Calculated properties

tetragonal Co6LiZnGa4 (I4/mmm, No. 139) was studied in r2SCAN+rVV10, where its calculated E_g equals 0.00 eV.
Within HSE06, the hexagonal CaMg6Y2(11-20) surface (P6/mmm, No. 191) (13.5 Å thick film) is found to have a calculated E_g of 0.00 eV.
Within r2SCAN+SOC, tetragonal Zr2PtGe2 (P4/mbm, No. 127) is found to have a calculated E_g of 0.00 eV.
the pyrite-type RhO2(110) surface (6.8 Å thick film) was studied in HSE06, where its calculated E_g equals 0.00 eV.
Within r2SCAN, monoclinic Hf2VTe6 (C2/m, No. 12) is found to have a calculated E_g of 0.00 eV.
the hexagonal NiSn(10-10) surface (P6/mmm, No. 191) (10.6 Å thick film) was studied in HSE06, where its calculated E_g equals 0.00 eV.
Within M06, cubic Au3TaSe4 (P-43m, No. 215) is found to have a calculated E_g of 1.92 eV.
Within HSE06, the monoclinic CsZnAs(010) surface (C2/m, No. 12) (8.3 Å thick film) is found to have a calculated E_g of 1.46 eV.
tetragonal ScAlAs2S8 (P-4, No. 81) was studied in HSE06, where its calculated E_g equals 2.53 eV.
monoclinic SnSiS2Te2 (P2_1, No. 4) was studied in HSE06+D3(BJ), where its calculated E_g equals 2.18 eV.
hcp Ca (P63/mmc) was studied in HSE06, where its calculated E_g equals 0.00 eV. Measurements on Ca (fcc, Fm-3m) find a band gap of 0 eV (a metal, no gap).
the orthorhombic Ba2PtAuAl4(010) surface (Amm2, No. 38) (4.3 Å thick film) was studied in PBEsol, where its calculated E_g equals 0.00 eV.
Within HISS, the rhombohedral BaAgZn2(11-20) surface (R3m, No. 160) (4.5 Å thick film) is found to have a calculated E_g of 0.00 eV.
the monoclinic Sc4AsTe4(010) surface (C2/m, No. 12) (4.0 Å thick film) was studied in r2SCAN, where its calculated E_g equals 0.00 eV.
Within HSE06, monoclinic NaMg2AlSeS3 (Cm, No. 8) is found to have a calculated E_g of 4.11 eV.
Within PBEsol, tetragonal Rh2Zn (I4/mmm, No. 139) is found to have a calculated E_g of 0.00 eV.
Within PBEsol, TiVC (I-42d) is found to have a calculated E_g of 0.00 eV.
A (101) film of Ta3B2 (about 9 Å thick, with V for the outermost Ta) was studied in HSE06, where its calculated E_g equals 0.00 eV.
Within HSE06, a (100)-oriented film of CrB (about 9 Å thick, with tungsten in place of the outermost chromium) is found to have a calculated E_g of 0.00 eV.
A (100)-oriented film of YAu (about 11 Å thick, with palladium in place of the outermost gold) was studied in PBEsol, where its calculated E_g equals 0.00 eV.
Within HSE06, the hexagonal Hf2AsP(11-20) surface (P6_3/mmc, No. 194) (7.4 Å thick film) is found to have a calculated E_g of 0.00 eV.
orthorhombic Mg2ZnSi (Amm2, No. 38) was studied in HSE06, where its calculated E_g equals 0.00 eV.
the monoclinic Hg2Zn3Se3Te2(010) surface (Cm, No. 8) (4.2 Å thick film) was studied in N12-SX, where its calculated E_g equals 2.58 eV.
Within HSE06, the monoclinic Si2GeN4(010) surface (P2_1/m, No. 11) (7.4 Å thick film) is found to have a calculated E_g of 2.27 eV.
Within PBEsol+D3(BJ), monoclinic ZnGeP2 (C2, No. 5) (remark: doubtful: the gap is so narrow that the bands may be crossed or inverted) is found to have a calculated E_g of 0.10 eV. In the lab, ZnGeP2 (I-42d) shows a band gap of 2.0 eV (single crystal, absorption edge and electroreflectance).
the orthorhombic NiCu5(010) surface (Amm2, No. 38) (5.0 Å thick film) was studied in HSE06, where its calculated E_g equals 0.00 eV.
Within HSE06, the rhombohedral YScPd4Sn2(11-20) surface (R-3m, No. 166) (9.3 Å thick film) is found to have a calculated E_g of 0.00 eV.
Within PBEsol, the cubic MgHfZn2(110) surface (Fm-3m, No. 225) (9.1 Å thick film) is found to have a calculated E_g of 0.00 eV.
Within GAM, rhombohedral Au6Zn8Ga (R-3, No. 148) is found to have a calculated E_g of 0.00 eV.
rhombohedral SrPbSe2 (R-3m, No. 166) was studied in MS0, where its calculated E_g equals 1.86 eV.
the tetragonal Zn2In3(100) surface (P4/mbm, No. 127) (10.8 Å thick film) was studied in r2SCAN+SOC, where its calculated E_g equals 0.00 eV.
Within r2SCAN, the cubic Fr2NaFeCl6(110) surface (Fm-3m, No. 225) (14.6 Å thick film) is found to have a calculated E_g of 1.18 eV.